Computed values

Crystal & Space group & Case & Theory & Remark & Result & observed \\
\hline
Mg5SSe4 & R3m, #160 & - & LAK & doubtful: it includes the strain energy of another functional's geometry & formation energy -1.5 eV atom⁻¹ & - \\
Sc2ZnGeO6 & R3 & - & DFT-PBEsol & - & volume per atom 11 Å^3/atom & - \\
moganite (O2Si) & - & biaxially strained by +3% in the (100) plane, cell otherwise fixed & PET-OMat-S (machine-learned potential) & - & E(ε) − E(0) 4.105 meV atom⁻¹; avg. in-plane stress (+ = tension) 1.598 GPa & - \\
Ge2HfN8Si3 & R-3m, #166 & - & DFT-r2SCAN & - & volume per atom 10 Å^3/atom & - \\
CGa2Ru2Y & P4/mmm, #123 & - & DFT-HSE06 & - & C33 254.3 GPa; C44 76.02 GPa; VRH Poisson's ratio 0.254; longitudinal sound velocity vl (polycrystalline) 6.241 km/s; vt (polycrystal) 3.584 km/s; Debye temperature from elastic constants 479.1 K & - \\
B2Y & I4/mmm, #139 & - & DFT (LDA) & without LO-TO splitting & top zone-centre optical mode 1094 cm^-1 & - \\
CsS2Sc & P63/mmc, #194 & uniaxial strain ε = -1.5% along [1-100] & DFT-HSE06 & - & computed smallest direct gap 3.508 eV; E(ε) − E(0) 1.421 meV atom⁻¹; σ_uniaxial (tensile > 0) -1.178 GPa & - \\
GeO4Si & P1, #1 & - & rigid-ion Morse (force field) & doubtful & volume per atom 13 Å^3/atom & - \\
PbS3Sr2 & P-3m1, #164 & - & PET-OMat-S (machine-learned potential) & - & GH 30.47 GPa; modulus of elasticity (Hill average) 75.62 GPa; C11 85.28 GPa; C12 25.06 GPa; C13 34.01 GPa; C33 81.08 GPa & - \\
Cu2O3Sr & Pmmn, #59 & uniaxial strain ε = -1% along [001] & DFT-r2SCAN & - & volume per atom 13 Å^3/atom & - \\
AsGa2Sb & P3m1, #156 & uniaxial strain ε = +1.2% along [11-20] & HISS & - & computed band gap Eg 0.5 eV & unstrained GaAs0.5Sb0.5 (alloy, F-43m): band gap 0.81 eV \\
ReTe2 & P-6m2, #187 & - & rVV10 & without LO-TO splitting & top zone-centre optical mode 207 cm^-1 & - \\
fluorite-type CrO2 & Fm-3m & - & PBE0 & - & volume per atom 8 Å^3/atom & CrO2 (P42/mnm): volume 9.50 Å³/atom (diffraction) \\
SiW2 & P-3m1, #164 & in the W2Al lattice & DFT-r2SCAN & - & ρ0λ within the basal plane 7.422 10⁻¹⁶ Ω m²; product of resistivity and electron mean free path along the c direction 5.531 10⁻¹⁶ Ω m² & - \\
F6In2RbY & R3, #146 & at p = 1.5 GPa & DFT-HSE06 & - & frequency of the lowest Γ-point optical mode (negative values denote imaginary frequencies) 37.81 cm^-1 & - \\
BeTe & P42/mnm & -2% uniaxial strain along [110] & DFT-r2SCAN & - & εs 8 & - \\